Within DFT-PBE, scandium phosphide (ScP) [Fm-3m, #225] (in the unit cell of ScAs) is found to have a polycrystalline Poisson's ratio ν (Hill average) of 0.191, an aggregate compressional wave velocity V<sub>P</sub> of 6.670 km/s, a transverse wave speed c<sub>T</sub> in a polycrystalline solid of 4.123 km/s and a Debye characteristic temperature from elastic data of 493.1 K.
CInTa<sub>3</sub> [Pm-3m, #221] was studied in DFT-PBEsol, where its polycrystalline Poisson's ratio ν (Hill average) equals 0.480, its aggregate compressional wave velocity V<sub>P</sub> equals 4.021 km/s, its transverse wave speed c<sub>T</sub> in a polycrystalline solid equals 0.783 km/s and its Debye characteristic temperature from elastic data equals 105.8 K.
rock-salt ScAs [Fm-3m] was studied in AM05, where its polycrystalline Poisson's ratio ν (Hill average) equals 0.246, its aggregate compressional wave velocity V<sub>P</sub> equals 5.775 km/s, its transverse wave speed c<sub>T</sub> in a polycrystalline solid equals 3.354 km/s and its Debye characteristic temperature from elastic data equals 409.2 K.
NaCl-type strontium sulfide (+0.75% biaxial strain parallel to (001)) was studied in DFT-PBEsol, where its polycrystalline Poisson's ratio ν (Hill average) equals 0.226, its aggregate compressional wave velocity V<sub>P</sub> equals 5.084 km/s, its transverse wave speed c<sub>T</sub> in a polycrystalline solid equals 3.024 km/s and its Debye characteristic temperature from elastic data equals 332.6 K.
CsCl-type MoTa was studied in DFT-PBEsol, where its polycrystalline Poisson's ratio ν (Hill average) equals 0.338, its aggregate compressional wave velocity V<sub>P</sub> equals 5.125 km/s, its transverse wave speed c<sub>T</sub> in a polycrystalline solid equals 2.538 km/s and its Debye characteristic temperature from elastic data equals 334.3 K.
CsI [Fm-3m] was studied in DFT-PBEsol, where its polycrystalline Poisson's ratio ν (Hill average) equals 0.307, its aggregate compressional wave velocity V<sub>P</sub> equals 2.034 km/s, its transverse wave speed c<sub>T</sub> in a polycrystalline solid equals 1.074 km/s and its Debye characteristic temperature from elastic data equals 93.49 K. In experiments on CsI (CsCl type, Pm-3m), the Poisson's ratio is 0.255 (286 K, Hill average of single-crystal elastic constants, ultrasonic pulse), the longitudinal speed of sound is 2.225 km/s (286 K, Hill average of single-crystal elastic constants, ultrasonic pulse) and the transverse speed of sound is 1.276 km/s (286 K, Hill average from single-crystal constants, ultrasonic pulse). In experiments on CsI (Pm-3m), the Debye temperature is 125.6 K (from elastic constants, elastic constants at 4.2 K).
sodium iodide (NaI) [Fm-3m, #225] was studied in DFT-PBE, where its polycrystalline Poisson's ratio ν (Hill average) equals 0.269, its aggregate compressional wave velocity V<sub>P</sub> equals 2.744 km/s, its transverse wave speed c<sub>T</sub> in a polycrystalline solid equals 1.543 km/s and its Debye characteristic temperature from elastic data equals 156.9 K. In experiments on it, the Poisson's ratio is 0.28, the longitudinal speed of sound is 2.72 km/s (298 K), the transverse speed of sound is 1.518 km/s (NaCl structure, polycrystal, derived from elastic constants and density, VRH average) and the Debye temperature is 165 K (calorimetric).
B<sub>2</sub>NP [I-42d, #122] (+0.5% biaxial strain parallel to (110)) was studied in DFT-PBEsol, where its polycrystalline Poisson's ratio ν (Hill average) equals 0.141, its aggregate compressional wave velocity V<sub>P</sub> equals 12.83 km/s, its transverse wave speed c<sub>T</sub> in a polycrystalline solid equals 8.292 km/s and its Debye characteristic temperature from elastic data equals 1324 K.
galena (PbS) [Fm-3m] was studied in DFT-PBE, where its polycrystalline Poisson's ratio ν (Hill average) equals 0.260, its aggregate compressional wave velocity V<sub>P</sub> equals 3.569 km/s, its transverse wave speed c<sub>T</sub> in a polycrystalline solid equals 2.032 km/s and its Debye characteristic temperature from elastic data equals 224.1 K. As measured, it has a Poisson's ratio of 0.276 (isotropic average of measured elastic constants), a longitudinal speed of sound of 3460 m/s (NaCl type), a transverse speed of sound of 1910 m/s (NaCl type) and a Debye temperature of 227 K (cubic, single crystal).
Hf<sub>3</sub>N<sub>4</sub>Zr [Pm-3m, #221] was studied in DFT-r2SCAN, where its polycrystalline Poisson's ratio ν (Hill average) equals 0.253, its aggregate compressional wave velocity V<sub>P</sub> equals 6.410 km/s, its transverse wave speed c<sub>T</sub> in a polycrystalline solid equals 3.684 km/s and its Debye characteristic temperature from elastic data equals 536.6 K.
AlInP<sub>2</sub> [P-4m2, #115] (+0.8% biaxial strain parallel to (100)) was studied in DFT-PBEsol, where its polycrystalline Poisson's ratio ν (Hill average) equals 0.278, its aggregate compressional wave velocity V<sub>P</sub> equals 5.799 km/s, its transverse wave speed c<sub>T</sub> in a polycrystalline solid equals 3.216 km/s and its Debye characteristic temperature from elastic data equals 375.1 K.
rock-salt lithium bromide (under an applied pressure of 5 GPa) was studied in DFT-PBE, where its polycrystalline Poisson's ratio ν (Hill average) equals 0.259, its aggregate compressional wave velocity V<sub>P</sub> equals 4.528 km/s, its transverse wave speed c<sub>T</sub> in a polycrystalline solid equals 2.583 km/s and its Debye characteristic temperature from elastic data equals 325.2 K. In experiments on LiBr (Fm-3m) at ambient pressure, the Poisson's ratio is 0.256 (298 K, isotropic value quoted from compiled elastic data), the longitudinal speed of sound is 3.62 km/s (at 298 K) and the transverse speed of sound is 2.072 km/s (isotropic speed). In experiments on LiBr (NaCl structure, Fm-3m) at ambient pressure, the Debye temperature is 246.8 K (from elastic constants).